Simulation summary

Task: estimate the r²SCAN result for fergusonite lutetium niobate (C2/c, no. 15).
Answer: V/N 12 A^3/atom

Q: What does AMSET (on r2SCAN's bands) give for AgAl$_3$Sb$_2$Te$_2$ (P-4m2, no. 115) (light: sun, lifetime: 1, gap: HSE06, bands: semilocal)?
A: The electron mobility (μ$_e$) of the cell's absorber is 614.4 cm² V⁻¹ s⁻¹ and the hole mobility μ$_p$ in the solar cell is 173.5 cm² V⁻¹ s⁻¹.

Task: estimate the G0W0 with spin-orbit coupling result for Cd5OS4 (I-4m2).
Answer: calculated bandgap energy 1.9 eV

Q: What does r²SCAN give for Ti2In (P-3m1)?
A: The shear modulus G is 54 GPa and the Young modulus is 139 GPa.

Task: estimate the r²SCAN result for Li$_2$NiO$_3$ (C2/m, no. 12).
Answer: V/N 8 A^3/atom

Q: What does r²SCAN give for Sc$_3$NbP$_2$ (Pmc2$_1$, no. 26)?
A: The mass per unit volume is 4.50 g/cm³, the formation energy ΔE$_{cp}$ relative to the most competing phases is 87 meV per atom, the energy of cohesion is 5.31 eV per atom and the total DOS at the Fermi energy is 0.41 per eV per atom.

Task: estimate the r²SCAN result for Ni$_4$FeS$_4$ (P4mm, no. 99).
Answer: largest atomic magnetic moment 3.02 μ_B, J$_s$ 0.00 T, absolute value of the spin polarization at E$_F$ 0.00 % and E(lowest non-FM order) − E(FM) -11 meV per magnetic atom

Q: What does r2SCAN+rVV10 give for stannite copper magnesium tin selenide?
A: The E$_{form}$ is -0.6 eV per atom.

Task: estimate the r²SCAN result for CaMgPt (Pnma).
Answer: shear modulus G 30 GPa and Young modulus 80 GPa

Task: estimate the r²SCAN result for AgZn$_2$InTe$_4$ (I-42m, no. 121).
Answer: net spin moment 0.0 μ_B/atom

Q: What does ensemble Monte Carlo (on r2SCAN's valleys corrected by HSE06) give for Na2MgSn2S6 (C2/m)?
A: The percentage fall in electron velocity from its maximum on doubling the field is 11 %, the electron v$_d$,max is 0.813 10⁷ cm/s, the field E at which electron v$_d$ reaches 90% of v$_{max}$ is 320 kV/cm, the Monte Carlo electron mobility along the field is 44 cm² V⁻¹ s⁻¹, the average electron energy at 100 kV/cm is 0.047 eV and the transient electron drift velocity averaged over the initial 50 nm at 100 kV/cm is 0.36 10⁷ cm/s.

Q: What does r2SCAN+rVV10 give for the (211) surface of In2GeTe4 (I-4) (remark: may be polar)?
A: The surface energy γ is 0.3 J m⁻².

Q: What does PBEsol give for Ho$_3$SnN (Pm-3m, no. 221) (wavelength: 633, thickness: 10)?
A: The redness (a*) is 0.00, the color coordinate b* is -1, the C*$_{ab}$ is 1, the solar absorptance of a flat surface is 49 %, the T$_{vis}$ (daylight, 10 nm thick film) is 31 % and the spectral bandwidth of optical hyperbolicity is 0.00 eV.

Task: estimate the G0W0 from r2SCAN result for TcCoSi$_4$ (I4/mcm, no. 140) (start: r²SCAN).
Answer: quasiparticle renormalization factor Z at E$_F$ from G₀W₀ on top of r²SCAN 0.70, G0W0 band narrowing at the Fermi level (r2SCAN starting point) 11 % and occupied band width W$_{occ}$ (G0W0 starting from r²SCAN) 14.02 eV

Task: estimate the Meep, on r2SCAN result for MnNi$_{15}$Zn$_4$ (P4/mmm, no. 123).
Answer: wire-grid PER at 193 nm 13.5 dB and wire grid polarizer transmission (193 nm) 26 %

Task: estimate the r²SCAN result for N1 Tl1 Zr3 (#63).
Answer: V/N 19 A^3/atom

Q: What does an optimally tuned hybrid with spin-orbit coupling give for defect chalcopyrite zinc thiogallate?
A: The calculated bandgap energy is 4.0 eV.

Task: estimate the phonons alone in PBEsol, with the spins held in order, at 300 K result for Fe$_3$GaGe$_2$ (P6/mmm, no. 191).
Answer: mean free path of conduction electrons at 300 K limited by lattice vibrations alone 5.2 nm and phonon contribution to the electrical resistivity at 300 K 36.42 μΩ·cm

Q: What does HSE06 give for Sr$_5$Ta$_4$O$_{15}$ (P-3m1, no. 164)?
A: The calculated minimum vertical gap between the valence and conduction bands is 4.51 eV.
In experiments on Sr5Ta4O15 (P-3m1), the band gap is 4.75 eV (powder).

Q: What does r2SCAN+U give for Cu$_3$ZnV$_4$O$_{14}$ (P1, no. 1) (remark: the magnetic order is undecided)?
A: The net spin moment is 0.0 μ_B/atom.

Q: What does r²SCAN give for NiZnAl4 (I41/amd)?
A: The r2SCAN resistivity of a square wire of width 8 nm at 300 K, including any spin-orbit correction is 16.6 μΩ·cm, the r2SCAN Drude scattering time τ of electrons at 300 K, including any SOC correction is 15.2 fs, the phonon-limited resistivity at 77 K from the Ziman formula (r2SCAN, including any spin-orbit correction) is 0.64 μΩ·cm, the r2SCAN plasma energy including any spin-orbit correction is 7.06 eV, the relative increase in electron-phonon resistivity with temperature at 300 K in r²SCAN (spin-orbit correction included, if any) is 0.399 % per K and the maximum-to-minimum directional resistivity ratio from r2SCAN with any spin-orbit coupling correction is 1.14.

Q: What does r²SCAN give for Ca$_3$MnN$_3$ (Cmcm, no. 63)?
A: The bulk modulus B is 95 GPa.

Task: estimate the r²SCAN result for a Nd$_2$Zn$_{15}$Ge$_2$(10-10) slab (R-3m, no. 166).
Answer: surface energy γ 1.0 J m⁻²

Q: What does HSE06 give for Y$_4$NiMn$_3$O$_{12}$ (P-1, no. 2)?
A: The calculated minimum vertical gap between the valence and conduction bands is 1.64 eV.

Q: What does r²SCAN give for an YSc$_3$O$_6$(1 1 1) slab (Ia-3, no. 206)?
A: The surface energy γ is 1.1 J m⁻².

Task: estimate the r2SCAN+U result for LiCoAlF6 (P42nm).
Answer: bulk modulus B 92 GPa

Task: estimate the HSE06 result for Lu2(CN2)3 (R-3c).
Answer: V/N 15 A^3/atom
When Lu2(CN2)3 (R-3c) is measured, the volume is 15.13 Å³/atom (293 K, diffraction).

Q: What does r2SCAN, with independent particles give for Cu$_3$Sc$_3$Te$_8$ (R-3m, no. 166)?
A: The extinction coefficient k of the film at 365 nm is 1.25 and the optical constant n of the film at a wavelength of 365 nm is 2.43.

Q: What does r²SCAN give for Ca$_4$Au$_5$Ge$_3$ (Cm, no. 8)?
A: The bulk modulus B is 75 GPa.

Task: estimate the r²SCAN result for YSc$_2$Rh (Pnma, no. 62).
Answer: mass per unit volume 5.03 g/cm³, formation energy ΔE$_{cp}$ relative to the most competing phases 23 meV per atom, energy of cohesion 4.93 eV per atom and total DOS at the Fermi energy 0.93 per eV per atom

Q: What does r²SCAN give for a Mg$_2$AlSbN$_4$(2 3 0) slab (Pmn2$_1$, no. 31)?
A: The surface energy γ is 1.6 J m⁻².

Q: What does HSE06 give for Ho$_2$CCl$_2$ (R-3m, no. 166) (remark: 4f levels left out)?
A: The calculated minimum vertical gap between the valence and conduction bands is 1.65 eV.